Calculated properties

Q: What does mBJ give for YAlTa2O8 (space group I-4)?
A: The calculated band gap is 4.69 eV.

Q: What does PBEsol+SOC give for InBN₂ (space group P3m1)?
A: The hole mass (harmonic mean over directions) is 0.378 m_e.

Q: What does r²SCAN give for SrSn₃Ti₄O₁₂ (space group Amm2) (-1% [010] uniaxial strain)?
A: The longest distance from Sn to its first shell of neighbours is 2.357 Å and the mean transverse strain is 0.561 %.

Task: estimate the SevenNet-l3i5 (machine-learned potential) result for Gd₄PtHg₂Ga (space group Pmmm) (-2.25% [010] uniaxial strain).
Answer: volume 24.9 Å³/atom

Q: What does GGA-PBEsol give for CrAl3 (space group I4/mmm) (+1% uniaxial strain along [001]) (remark: not the ground state)?
A: The energy relative to the unstrained cell is 0.775 meV/atom and the uniaxial stress, positive in tension is 1.872 GPa.

Q: What does r²SCAN give for Mg₂Hg₂S₃Se (space group R3m)?
A: The hole mass (harmonic mean over directions) is 0.314 m_e.

Q: What does r²SCAN give for Sc₃Ag₂In (space group P4/mmm)?
A: The formation energy is -0.38 eV/atom.

Q: What does HSE give for CdS (space group R3m) (-1.5% [11̄00] uniaxial strain)?
A: The volume is 25.4 Å³/atom.
Measurements on unstrained CdS (F-43m) find a volume of 24.81 Å³/atom (diffraction).

Task: estimate the GGA-PBEsol result for Sr₄AuHg₃ (space group Pmm2) (remark: doubtful: it relaxed to a cell whose proportions differ from the given one's by over 8%).
Answer: lowest optical phonon at the zone centre (negative if imaginary) 27.20 cm⁻¹

Task: estimate the PET-OMat-S (machine-learned potential) result for NaHg₂AlS₄ (space group I4̄2m).
Answer: bulk modulus 45 GPa

Q: What does r2SCAN+D3(BJ) give for Mo₃Se₄Te₂ (space group P3m1) (at 2 GPa)?
A: The calculated band gap is 0.66 eV.

Task: estimate the rVV10 result for W₃VS₆Se₂ (space group P3m1) (at 1 GPa).
Answer: density of states within about 0.4 eV of the Fermi level 0.145 states/eV per atom, spin polarisation near the Fermi level -27.16 % and largest spin moment on one atom 0.705 μB

Q: What does SevenNet-0 (machine-learned potential) give for CoCu2Al3 (space group P4/mmm) (remark: doubtful: it relaxed to a cell whose proportions differ from the given one's by over 8%)?
A: The formation energy is -0.36 eV/atom.

Task: estimate the EAM (force field) result for WMo₃ (space group P2/m) (+1.5% [001] uniaxial strain).
Answer: energy relative to the unstrained cell 3.787 meV/atom and uniaxial stress, positive in tension 5.114 GPa

Q: What does MACE-MPA-0 (machine-learned potential) give for Fe2PdNi5 (space group Pbam)?
A: The lowest optical phonon at the zone centre (negative if imaginary) is 78.43 cm⁻¹.

Q: What does MACE-MPA-0 (machine-learned potential) give for Ru (space group Fm3̄m)?
A: The volume is 14.0 Å³/atom.
In the lab, Ru (P63/mmc) shows a volume of 13.55 Å³/atom (diffraction).

Q: What does r²SCAN give for TiCo₄Cu (space group F4̄3m) (constrained to the TiCo₄Pt lattice) (remark: doubtful)?
A: The net magnetic moment is 0.95 μB/atom.

Q: What does optB88-vdW give for HfNbVTe₆ (space group P3m1)?
A: The net magnetic moment is 0.14 μB/atom.

Task: estimate the r2SCAN+rVV10 result for HfVSe3Te (space group Pm).
Answer: density 6.791 g/cm³, mean distance to the nearest neighbour 2.599 Å, lattice constant a 6.317 Å, lattice constant b 3.636 Å, lattice constant c 12.64 Å and β of the conventional cell 90.35 °

Q: What does MACE-MPA-0 (machine-learned potential) give for rock-salt NbC (space group Fm3̄m)?
A: The bulk modulus is 335 GPa.
In experiments on NbC (Fm-3m), the bulk modulus is 300 GPa (ultrasonic).

Task: estimate the HSE result for CuAgAs2O4 (space group P1).
Answer: volume 16.9 Å³/atom

Q: What does r²SCAN give for TaNbPd (space group P4/nmm) ((001) plane strained biaxially by -1.5%)?
A: The lattice constant a is 3.241 Å, the lattice constant c is 9.548 Å, the density is 12.59 g/cm³, the mean distance to the nearest neighbour is 2.732 Å, the shortest distance from Nb to its first shell of neighbours is 2.800 Å and the longest distance from Nb to its first shell of neighbours is 3.332 Å.

Q: What does HSE give for BaSrAl₂F₁₀ (space group C2)?
A: The calculated band gap is 9.11 eV.

Task: estimate the DFT-LDA result for CoCu (space group P3m1) (at 2 GPa).
Answer: density of states within about 0.2 eV of the Fermi level 0.709 states/eV per atom, mean Fermi velocity 3.740 10⁵ m/s, spin polarisation near the Fermi level -50.78 % and largest spin moment on one atom 1.518 μB